With PBEsol+DMFT, we obtain for the Pt_Co defect in ZrCo4Au (F-43m) (substitution level 1/16) a largest long-lived d-shell local moment in the paramagnetic state of 0.728 μ_B and a largest instantaneous d-electron local moment of 1.574 μ_B. Calculations on the (010) surface of NiYb (Pnma) (5.8 Å film) with HSE06 yield a calculated bandgap of 0.18 eV. Calculations on the (11-20) surface of Ba2Pd6CuP (R-3m) (6.8 Å film) with HSEsol yield a calculated bandgap of 0.00 eV. With PBEsol, we obtain for a (010) film of WPt2 (about 8 Å thick, with Pd for the outermost Pt) a mean density of states in a window of roughly ±0.2 eV centred on EF of 0.972 states/eV per atom. With LDA, we obtain for the Cd_In defect (site 6 of 6) in In3P2Sb (Cm) (substitution level 1/18) (remark: doubtful: it includes the strain energy of another functional's geometry) a substitutional energy of 0.48 eV. Calculations on the V_Nb^{0} defect (site 1 of 3) in ordered Ta1.25Nb0.75C (Cm) (relative to the pure elements, supercell of 36 atoms) with PBEsol yield a defect formation enthalpy ΔHf of 5.10 eV. Calculations on MnSnS4 (P2/m) with r²SCAN+rVV10 yield a calculated bandgap of 0.00 eV. With HSE06, we obtain for KNa2GaH6 (Fm-3m) a D_calc of 1.848 g/cm3, an average nearest-neighbor distance of 2.070 Å, a cell length a of 8.331 Å, an average distance d_avg from K to the 6 nearest atoms of 2.398 Å and an average distance d_avg from Na to the 6 nearest atoms of 2.962 Å. With optPBE-vdW, we obtain for the O_i^{0} defect in YScAuAg (F-43m) (32-atom simulation cell) a mean density of states in a window of roughly ±0.4 eV centred on EF of 0.776 states/eV per atom. Experiment gives AgAlO2 (P63/mmc) a volume of 11.09 Å³/atom (diffraction). Calculations on silver aluminate (AgAlO2) (I-42d) with HSE06 yield an average volume per atom of 12.7 Å³/atom. Calculations on Ca4O3F2 (C2/m) with PBEsol (remark: without LO-TO splitting) yield a highest Γ-point phonon frequency of 466 1/cm. With HSE06, we obtain for BaGeP2(110) surface (I-42d) (20.3 Å thick) a calculated Eg (direct) of 1.767 eV. Calculations on a neutral Ga vacancy (site 1 of 3) in Sc4PdGa3 (Pmm2) (32-atom cell) with PBEsol yield a mean density of states in a window of roughly ±0.4 eV centred on EF of 0.831 states/eV per atom. Calculations on the (110) surface of VIrAl2 (Fm-3m) (8.5 Å film) with PBEsol yield an average nearest-neighbor distance of 2.582 Å, a slab thickness between the outermost nuclei of 6.593 Å and a shortest interatomic distance of 2.529 Å. With HSE06, we obtain for a neutral Ta vacancy in TaRu3 (C2/m) (32-atom cell, Ta-rich) (remark: doubtful: it includes the strain energy of another functional's geometry) a defect formation enthalpy ΔHf of 5.31 eV. With r2SCAN, we obtain for Nb3W2Mo4(10-10) surface (P-3m1) (11.7 Å thick) a calculated bandgap of 0.00 eV. With r2SCAN, we obtain for ScIn2S4 (Imma) a cell length a of 7.652 Å, a b-axis lattice constant of 7.733 Å and a unit-cell edge length c of 11.04 Å. With r2SCAN, we obtain for MgZr2In(100) surface (I4/mmm) (4.4 Å thick) a workfunction of 3.54 eV. Calculations on InAl2C(10-10) surface (P63/mmc) (8.1 Å thick) with r2SCAN yield a specific surface energy of 1.00 J/m^2. With HISS+SOC, we obtain for a 2D form of ZrPt4S5Se5 (Cm) (1L) (remark: doubtful) an electron affinity (EA) of 4.59 eV. Calculations on the Zn_Mn defect (next to 4 Co and 4 Mn) in Hg2CuTi-type Mn2CoGa (substitution level 1/16) with r2SCAN yield a mean density of states in a window of roughly ±0.4 eV centred on EF of 0.458 states/eV per atom, a spin polarization ratio near the Fermi energy of -7.93 %, a total spin magnetic moment of the cell of 60.99 μ_B and a maximum site-projected spin moment of 3.663 μ_B. With r2SCAN, we obtain for the V_N^{0} defect (site 5 of 5) in Nb3Mo3CN5 (P3m1) (48-atom simulation cell) a mean density of states in a window of roughly ±0.4 eV centred on EF of 0.495 states/eV per atom. With HSE06, we obtain for Pd8CuIn2(100) surface (C2/m) (20.0 Å thick) a calculated bandgap of 0.00 eV. Calculations on Hf4In2BN (P-3m1) with PBEsol yield a mean density of states in a window of roughly ±0.2 eV centred on EF of 0.361 states/eV per atom, an isotropic shear modulus μ (Hill approximation) of 85.05 GPa, a polycrystalline Young's modulus (Hill) of 209.7 GPa, a single-crystal elastic constant C11 of 246.3 GPa, a single-crystal elastic constant C12 of 82.49 GPa and a single-crystal elastic constant C13 of 69.53 GPa.